DFT results

orthorhombic Zn2SSe (Pmm2), neutral Li interstitial, 24-atom cell, chemical potentials of the pure elements
functional: r2SCAN
E_f: 1.25 eV

BaSrCrO4 (P21/m)
functional: PBEsol
lowest ω_opt(Γ) (< 0 if imaginary): -67.44 cm-1

orthorhombic SnIrY (Pnma)
functional: TM
N(E) within ~0.4 eV of EF: 0.556 states/eV per atom

Sr2MgS3 (P-3m1), neutral Li interstitial, 24-atom cell, from the pure elements
functional: r2SCAN
E_f: 1.72 eV

tetragonal CoIr2Nb (P4/mmm), Fe dopant on a Co site, 1-in-8 replacement
functional: PBEsol
N(E) within ~0.4 eV of EF: 0.660 states/eV per atom

Fe3Pt2Pd (P4/mmm)
functional: PET-OMat-S (machine-learned potential)
average volume per atom: 13.1 Å³/atom

orthorhombic AlGa3PAs3 (Pmm2), Sn dopant on a Ga site (next to 3 As and 1 P), 1-in-12 replacement
functional: HSE06
calculated largest gap near EF: 1.423 eV
calculated gap between the highest occupied and lowest unoccupied levels: 0.000 eV

orthorhombic PtMo (Pmma), (110) face, film 7.0 angstroms in thickness
functional: r2SCAN
WF: 4.67 eV

monoclinic CdV2Cl6 (C2/m)
functional: rVV10
remark: not the ground state
formation enthalpy: -1.33 eV atom⁻¹

cubic CoTi (Pm-3m), Li dopant on a Co site, 1-in-16 replacement
functional: r2SCAN
remark: doubtful: it includes the strain energy of another functional's geometry
substitution energy E_sub: 1.76 eV

MgZrSe2 (P63/mmc)
functional: r2SCAN
remark: doubtful
hole conductivity effective mass (directional harmonic mean): 0.384 m_e

CuPSe (Pnma), Zn substituting for Cu, 1 in 8
functional: LDA
N(E) within ~0.4 eV of EF: 0.202 states/eV per atom

tetragonal BaLi2CsBr5 (P4/mmm), Rb dopant on a Ba site, 1-in-4 replacement
functional: HSE06
calculated largest gap near EF: 5.358 eV
calculated gap between the highest occupied and lowest unoccupied levels: 0.000 eV

monoclinic V2Mo2Se7Te (Cm), Sc dopant on a vanadium site (next to 4 Se and 2 Te), 1-in-4 replacement
functional: HSE06
remark: doubtful: it includes the strain energy of another functional's geometry
substitution energy E_sub: -0.54 eV

orthorhombic Cr2TaZrO8 (Cmmm)
functional: HSE06
maximum site-projected spin moment: 2.593 μ_B

Pd2AgB (R3m), neutral Pd vacancy (site 2 of 2), 28-atom cell, from the pure elements
functional: PET-OMAD-S (machine-learned potential)
E_f: 2.09 eV

cubic FeRbCs2F6 (Fm-3m), (110) face, film 6.5 angstroms in thickness
functional: HISS
calculated band gap Eg: 6.52 eV

trigonal SnCaTeO6 (P312), (11-20) face, film 7.9 angstroms in thickness
functional: r2SCAN
surface energy per unit area: 1.49 J/m²

tetragonal MgSr4Ba5 (P4/mmm), (110) face, film 12.3 angstroms in thickness
functional: PET-OMat-S (machine-learned potential)
surface energy per unit area: 0.26 J/m²

Mn3Pt (Pm-3m)
functional: MVS
N(E) within ~0.4 eV of EF: 0.896 states/eV per atom
spin polarisation of the electronic states near the Fermi level: -3.43 %
maximum site-projected spin moment: 3.390 μ_B
expt.: ordered moment 3 μB (for Mn, give or take 0.3, at 77 K, by neutron diffraction, on a powder)

hexagonal Ru6CaP4 (P-6m2), Se dopant on a P site (9-fold site), 1-in-12 replacement
functional: PBEsol
substitution energy E_sub: 2.12 eV

tetragonal NiCo2Ta (P4/mmm), neutral Ni-on-Ta antisite, cell size N_atoms = 32
functional: r2SCAN
mean outward relaxation of the nearest neighbours around the defect: -0.037 angstrom
largest displacement magnitude among host-lattice atoms: 0.042 angstrom

orthorhombic CaLiSi2 (Pnma), Mg dopant on a Li site, dopant: Mg, 12.5%
functional: PBEsol
N(E) within ~0.4 eV of EF: 0.273 states/eV per atom

trigonal MnTi6P2 (P31m), W dopant on a Ti site (12-fold site), 1-in-18 replacement
functional: r2SCAN
substitution energy E_sub: 0.41 eV

Hg3Zn2Te5 (Imm2), (100) surface, 8.9 Å film
functional: optB88-vdW
remark: doubtful: it includes the strain energy of another functional's geometry
surface energy per unit area: 0.27 J/m²

tetragonal Ni6RhW (I4/mmm), (100) face, film 7.3 angstroms in thickness
functional: LDA
remark: doubtful: it includes the strain energy of another functional's geometry
surface energy per unit area: 3.07 J/m²

ZrTi2PdO (I4/mcm)
functional: r2SCAN
unit-cell edge length a: 5.625 angstrom
c-axis lattice parameter: 9.265 angstrom

monoclinic Sn3ZnMgO8 (Cm), neutral Zn-on-Sn antisite (site 2 of 2), 26-atom cell, chemical potentials of the pure elements
functional: LDA
remark: doubtful: it includes the strain energy of another functional's geometry
E_f: 4.19 eV

tetragonal Ga2In3N5 (I-4m2)
functional: HSE06
calculated largest gap near EF: 1.111 eV
calculated gap between the highest occupied and lowest unoccupied levels: 1.111 eV

hexagonal SrBaO2 (P-6m2), (11-20) face, film 3.6 angstroms in thickness
functional: HSE06
calculated band gap Eg: 1.64 eV

trigonal Mo3TaSe6Te2 (P3m1), Bi dopant on a Se site (site 1 of 6), 1-in-18 replacement
functional: HSEsol
remark: doubtful: the run may have ended in a false, metastable or unconverged electronic or spin state
net magnetic moment of the simulation cell (spin only): 0.922 μ_B
maximum site-projected spin moment: 0.128 μ_B

cubic CuBaSi (P2_13), neutral Si-on-Cu antisite, cell size N_atoms = 24
functional: r2SCAN
mean outward relaxation of the nearest neighbours around the defect: 0.025 angstrom
largest displacement magnitude among host-lattice atoms: 0.075 angstrom